DFT results

Al1 Ga1 Nd1 O6 Y1 (P-1) was studied in r2SCAN meta-GGA, where its atomic volume equals 10.9 Å3/atom. In the lab, K1 Nb1 O3 (P4mm) shows a volume of 12.98 Å³/atom (diffraction). K1 Nb1 O3 (P2$_{1}$/c) was studied in DFT (PBEsol), where its atomic volume equals 15.9 Å3/atom. Within r2SCAN meta-GGA, ScZr23N32 (Pm) is found to have an atomic volume of 12.4 Å3/atom. Within r2SCAN+rVV10, Ac2 Mg1 N4 Si1 (P3$_{1}$21) is found to have an atomic volume of 15.7 Å3/atom.